Calculated properties

cubic SrHfO3 (space group Pm-3m) | vdW-DF-C09 | volume: 13.8 Å³ per atom
In3GaSb4(010) surface (space group Cm, No. 8), 9.3 Å thick film | DFT (LDA) (remark: doubtful: it includes the strain energy of another functional's geometry) | surface energy: 0.51 J/m²
LaCuOS (space group P4/nmm, No. 129) | SevenNet-l3i5 (machine-learned potential) | volume: 17.0 Å³ per atom; vs lab value: volume = 17.00 Å³/atom (diffraction)
W2TiVO8(010) surface (space group Cmmm, No. 65), 6.9 Å thick film | DFT-PBE (remark: doubtful) | surface energy: 0.73 J/m²
LiIO3 (space group P3, No. 143) | DFT (LDA) | theoretical widest gap near the Fermi level: 3.578 eV | theoretical gap between filled and empty levels: 3.578 eV; vs lab value: LiIO3 (P63): band gap = 4.0 eV (room-temperature experimental gap)
InAs, (110) surface slab, ~11 Å thick | DFT-PBEsol | theoretical band gap: 0.64 eV
LaAl4 (space group I4/mmm), (100) surface, 4.3 Å film | DFT-PBE | work function: 4.08 eV
TiWRu2(110) surface (space group P4/mmm, No. 123), 12.5 Å thick film | DFT-PBEsol | mean distance to the nearest neighbour: 2.584 Å | distance between the film's outermost nuclei: 10.85 Å | shortest distance between two atoms: 2.524 Å